| Compound | Space group | System | Theory | Remark | Ionisation energy [eV] | measured |
|---|---|---|---|---|---|---|
| HPbOI | C2/m, #12 | ultrathin sheet, 1 layer | r2SCAN+rVV10 | - | 6.0 | - |
| Ag2GeS2Te | Imm2, #44 | (010) surface, 11.9 Å film | PBEsol+D3(BJ) | - | 5.0 | - |
| BaNiGe | Cmce, #64 | (001) surface, 3.9 Å film | HSE06 | doubtful: this k-mesh is coarse for a metal | 4.5 | - |
| FeSeS | P21/c, #14 | (010) surface, 8.3 Å film | HSE06 | doubtful: the k-points may have missed a band edge, or a crossing of bands | 5.6 | - |
| Mg2STe | I-42d, #122 | (110) surface, 10.7 Å film | TPSS | - | 5.8 | - |
| Ba3MoO6 | C2/m | (010) surface, 9.1 Å film | HSE06 | doubtful: the cells may differ in a second way, such as a distortion that only some of them made, so their differences needn't come from the stated change | 5.6 | - |
| corundum-type In2O3 | R-3c, #167 | (0001) surface, 7.3 Å film | HSE06 | - | 7.2 | In2O3 (Ia-3): ionisation energy 8.15 eV |
| Sn2PtS5Se | - | ultrathin sheet | PBEsol | doubtful | 6.2 | - |
| CdZn4O5 | I-4, #82 | (100) surface, 7.3 Å film | PBEsol | - | 6.0 | - |
| Cs2TeO2F4 | C2/m, #12 | (010) surface, 9.4 Å film | r²SCAN | - | 6.4 | - |
| GaAl2BP4 | P3m1, #156 | (11-20) surface, 3.7 Å film | HSE06 | - | 5.7 | - |
| ZnBi2F12 | P-1 | sheet, 2 layers | r2SCAN+D3(BJ) | - | 10.9 | - |
| ZrSn2Se6 | P-31m | sheet, 1 layer | SOGGA | - | 6.0 | - |
| AgBiF4 | P4/mmm | (101) surface, 13.0 Å film | PBEsol | - | 6.2 | - |
| RbK4F5 | C2/m | (100) surface, 11.0 Å film | HISS | - | 7.5 | - |
| MnOF2 | P21/c, #14 | (010) surface, 7.4 Å film | HSE06 | - | 7.1 | - |
| Mg2SiO4 | Fddd | (010) surface, 11.6 Å film | LDA | - | 7.6 | - |
| NiO2 | P63mc, #186 | ultrathin sheet, 1 layer | HSE06+D3 | - | 9.9 | - |
| In2Al2N3P | P3m1, #156 | (11-20) surface, 5.1 Å film | PBEsol | - | 5.1 | - |
| Cu2SiS3 | - | slab model of the (010) surface, about 11 Å thick (on the ordered crystal's own axes) | WC | - | 4.6 | - |
| BiAlO3 | Pcca | (001) surface, 4.9 Å film | WC | - | 4.7 | - |
| Ti2RuNiSb2 | I-42d | (110) surface, 8.5 Å film | TASK | - | 3.9 | - |
| LaH2Cl | R-3m, #166 | ultrathin sheet, 3 layers | PBEsol+D3 | - | 5.9 | - |
| CdZn4Se2Te3 | R3m, #160 | (11-20) surface, 4.2 Å film | PBEsol | - | 5.6 | - |
| AlB2P2As | - | slab model of the (100) surface, about 9 Å thick (on the ordered crystal's own axes) | HISS | - | 5.1 | - |
| Pb2SSe | I41/amd, #141 | (110) surface, 10.6 Å film | r²SCAN | - | 4.5 | - |
| Ge2SSe | Pmc21 | sheet, 3 layers | LDA | doubtful | 4.6 | Ge2SSe (alloy, Pnma): ionisation energy 5.6 eV (XPS) |
| MgSn3O4 | I4mm, #107 | ultrathin sheet, 1 layer | HSEsol | doubtful | 3.9 | - |
| NaHS | R3m, #160 | (11-20) surface, 19.9 Å film | LDA | - | 5.6 | - |
| ZrS2IBr | P-1 | sheet, 1 layer | LDA | - | 6.1 | - |
| AgCuIn2Se4 | I-42m, #121 | (100) surface, 11.8 Å film | HSE06 | - | 6.2 | - |
| KAgC2 | P4/mmm, #123 | (110) surface, 14.9 Å film | r2SCAN+rVV10 | - | 5.3 | - |